Computed values

orthorhombic Ge4SSe3 (#47) | r2SCAN (remark: doubtful: it includes the strain energy of another functional's geometry) | ΔEf: -0.1 eV atom⁻¹
vacancy-ordered double perovskite potassium hexabromostannate (#225) | PBE | ΔEf: -1.3 eV atom⁻¹ [experiment: K2SnBr6 (P21/c): formation enthalpy = -1214 kJ/mol (at 298 K, by solution calorimetry)]
K10EuSn12 (I-43m) | PBE+U | ΔEf: -0.4 eV atom⁻¹
hexagonal MoS8V2W (#187) | r2SCAN+rVV10 (remark: doubtful: it includes the strain energy of another functional's geometry) | ΔEf: -1.1 eV atom⁻¹
TiVO4 (I41md) | r2SCAN (remark: doubtful: it includes the strain energy of another functional's geometry) | ΔEf: -3.0 eV atom⁻¹
GdNiO3 (Pnma) | PBE+U | ΔEf: -2.5 eV atom⁻¹
Zn2GeSe3 (P3m1) | PET-MAD-S 1.6 (machine-learned potential) (remark: doubtful: it includes the strain energy of another functional's geometry) | ΔEf: -0.5 eV atom⁻¹
monoclinic NbO4Ta (#14) | PBEsol | ΔEf: -2.7 eV atom⁻¹
hexagonal NbTe4W (#187) | LDA (remark: doubtful: it includes the strain energy of another functional's geometry) | ΔEf: -0.2 eV atom⁻¹
monoclinic AlLiNbO6Sc (#6) | vdW-DF-cx | ΔEf: -3.1 eV atom⁻¹
HfZrS2Se2 (C2) | PBEsol | ΔEf: -1.1 eV atom⁻¹
Ta3WS8 (Imm2) | PBE+D3(BJ) | ΔEf: -1.1 eV atom⁻¹